{"formula": "Y3RhGe2", "sg": "Pnma", "xc": "PBEsol+DMFT at 600 K with a fixed double counting, paramagnetic", "paramagnet's gap by DMFT [eV]": 0.0, "mass enhancement by DMFT": 1.00, "electronic heat capacity coefficient γ by DMFT, per formula unit [mJ/(mol K²)]": 9.8, "largest instantaneous local moment along one axis by DMFT [μB]": 1.19, "paramagnet's largest lasting local moment along one axis by DMFT [μB]": 0.00}
{"formula": "Li2BeI4", "sg": "I-4", "case": "(123) surface", "xc": "r2SCAN+rVV10", "surface energy [J/m2]": 0.29}
{"formula": "La4MgMo2O12", "sg": "R-3", "xc": "r2SCAN+U", "volume [Å³/atom]": 12.6}
{"formula": "Fe1 O6 Sr3", "sg": "P21/c", "case": "(1 1 -1) slab", "xc": "r²SCAN", "surface energy [J/m2]": 0.49}
{"formula": "Cu2 O1 Ti4", "sg": "Fd-3m", "xc": "r²SCAN", "volume [Å³/atom]": 13.2, "measured": "volume = 13.35 Å³/atom (diffraction)"}
{"formula": "Mg3 Nb1 Rh4", "sg": "Pmmm", "xc": "r²SCAN", "formation energy [eV/atom]": -0.58}
{"formula": "VNiGe", "sg": "Pnma", "xc": "r²SCAN", "bulk modulus [GPa]": 156}
{"formula": "Al1 Gd1 Ge2 Zn1", "sg": "P3m1", "xc": "r²SCAN", "density [g/cm³]": 6.33, "energy above competing phases [meV/atom]": -31, "cohesive energy [eV/atom]": 3.87, "states at Fermi level [per eV per atom]": 0.12}
{"formula": "MoGe2 (molybdenum digermanide)", "sg": "Pnma", "xc": "r2SCAN+DMFT at 600 K with a fixed double counting, paramagnetic", "paramagnet's gap by DMFT [eV]": 0.0, "mass enhancement by DMFT": 1.10, "instantaneous local moment by DMFT [μB]": 1.718, "measured": "MoGe2 (phase not stated): band gap = 0 eV (metallic, no gap)"}
{"formula": "Fe1 Mn2 Nb1 O6", "sg": "R3", "xc": "a learned potential, at 300 K with vibrations, on a structure that the potential relaxed and DFT didn't", "volume at 300 K with vibrations by a learned potential [Å³ per atom]": 11.12}
{"formula": "Ca2LaO2(AsO4)", "sg": "Cmc21", "case": "no spin", "xc": "r²SCAN", "shear modulus [GPa]": 39.4, "Young's modulus [GPa]": 102}
{"formula": "AgGaTe2", "sg": "I-42d", "xc": "AFQMC on the volume (with the RPA's size correction)", "volume by AFQMC [Å³ per atom]": 30.16, "correction by AFQMC to the volume [%]": -1.8, "bulk modulus by AFQMC [GPa]": 48, "measured": "volume = 29.51 Å³/atom (diffraction), bulk modulus = 41.2 GPa (by x-ray diffraction under pressure, on a powder)"}
{"formula": "half-Heusler ZrRhSb", "xc": "r2SCAN+rVV10", "bulk modulus [GPa]": 153}
{"formula": "As1 Bi1 Hg1", "sg": "C2/m", "case": "(0 1 0) slab", "xc": "r2SCAN+rVV10", "surface energy [J/m2]": 0.47}
{"formula": "As1 In1 Pd5", "sg": "P4/mmm", "xc": "r2SCAN+rVV10", "density [g/cm³]": 10.74, "energy above competing phases [meV/atom]": -42, "cohesive energy [eV/atom]": 4.52, "states at Fermi level [per eV per atom]": 0.15}
{"formula": "Co1 Ir1 V1", "sg": "P63/mmc", "xc": "r²SCAN", "largest atomic moment [μB]": 1.27, "magnetisation [T]": 0.00, "size of the spin polarisation at Fermi level [%]": 0.00}
{"formula": "Au2 Bi1 Rb5", "sg": "I4/mcm", "xc": "r²SCAN", "density [g/cm³]": 4.92, "energy above competing phases [meV/atom]": -21, "cohesive energy [eV/atom]": 2.03}
{"formula": "SrLaMnSbO6", "sg": "P21", "xc": "r²SCAN", "volume [Å³/atom]": 13.2}
{"formula": "magnesite (magnesium carbonate)", "xc": "r2SCAN+rVV10", "formation energy [eV/atom]": -2.26, "measured": "formation enthalpy = -1095.8 kJ/mol (298 K)"}
{"formula": "As1 I3 Pb3", "sg": "P21/m", "xc": "r2SCAN+rVV10", "volume [Å³/atom]": 37.0}
{"formula": "half-Heusler YNiBi", "sg": "F-43m", "case": "(100) surface, no spin", "xc": "r2SCAN+rVV10", "surface energy [J/m2]": 1.40}
{"formula": "GdBO3", "sg": "C2/c", "xc": "HSE06", "theoretical band gap [eV]": 6.99}
{"formula": "Na4 O3 Sn1", "sg": "Cc", "xc": "r²SCAN", "density [g/cm³]": 3.25, "energy above competing phases [meV/atom]": -35, "cohesive energy [eV/atom]": 3.55}
{"formula": "NbAu8", "sg": "I4/mmm", "case": "(100) surface", "xc": "r²SCAN", "work function [eV]": 4.33}
{"formula": "Fe19 O48 Si12", "sg": "P-1", "xc": "r2SCAN+U+rVV10", "formation energy [eV/atom]": -2.26}
{"formula": "As1 S3 Sc4", "sg": "R-3m", "xc": "r2SCAN+rVV10", "formation energy [eV/atom]": -2.02}
{"formula": "Ca2 O7 Sr1 Ti2", "sg": "I4/mmm", "xc": "HSE06", "theoretical least direct gap [eV]": 3.76}
{"formula": "Ca1 Ni5", "sg": "P6/mmm", "case": "(30-31) slab", "xc": "r²SCAN", "work function [eV]": 3.80}
{"formula": "ZrMn6GaSn5", "sg": "P-6m2", "case": "(0001) surface", "xc": "r²SCAN", "work function [eV]": 4.53}
{"formula": "Li1 O4 Si1 V1", "sg": "Cmcm", "xc": "r2SCAN+U+rVV10", "largest atomic moment [μB]": 1.51, "magnetisation [T]": 0.00, "lead of parallel spins over the best other order [meV per magnetic atom]": -44}
{"formula": "Fe1 Sb1 Ti1", "sg": "F-43m", "xc": "r²SCAN", "magnetisation μ0M in r2SCAN [T]": 0.21}
{"formula": "Cu1 Fe2 Ge2", "sg": "Pmma", "case": "(2 1 1) slab", "xc": "r²SCAN", "work function [eV]": 4.54}